crystal, space group, case, method, remark, result, measured
NiZn2O3, Cm, -, r²SCAN, not the ground state, largest single-site spin moment (m_max) 1.646 Bohr magnetons, -
ordered InSb0.75P0.25, P-43m, -, PBEsol, -, ΔEf -0.1 eV atom⁻¹, -
ordered In0.75Al0.25P, R3m, -, MACE-MPA-0 (machine-learned potential), -, volume per atom 25 Å³/atom, -
TaWAl6, P4/mmm, -, r²SCAN, without LO-TO splitting, highest optical phonon frequency at Γ 379 1/cm, -
ordered Ga0.75Al0.25P0.75Sb0.25, Pmm2, -, WC, -, calculated bandgap 0.7 eV, -
Ru4Rh2CoNiAl8, Cmmm, -, PBEsol, -, ΔEf -0.8 eV atom⁻¹, -
NbMoS4, P-6m2, -, GFN1-xTB (tight binding), -, volume per atom 17 Å³/atom, -
WMo3Te8, Pmm2, +0.8% biaxial strain in the (010) plane, rev-vdW-DF2, -, longest Mo bond length in the first coordination shell 2.739 Å; εzz (z normal to the (010) plane) -0.411 %, -
lithium tetrathiophosphate, I-42m, -, optB88-vdW, -, directionally averaged hole effective mass (harmonic mean) 1.288 mₑ, -
NiO, R-3m, -, PBEsol+U, -, volume per atom 9 Å³/atom, NiO (Fm-3m): volume 9.12 Å³/atom (diffraction)
dibismuth tritelluride, R-3m, -, HSE06, -, calculated bandgap 0.6 eV, band gap 0.13 eV (298 K)
Hf3Ti2Ga3, P6_3/mcm, "+2.4% biaxial strain in (0001), no Poisson relaxation", revPBE, "doubtful: the average over energy may be far from the value at the Fermi level itself, and can even change the other way", average DOS within approximately ±0.4 eV of the Fermi level 0.924 states/eV per atom, -